DFT results

| Crystal | Theory | Average volume per atom [Å3/atom] | experimental value |
|---|---|---|---|
| monoclinic ZnWO4 | optB88-vdW | 11.2 | volume = 11.03 Å³/atom (diffraction) |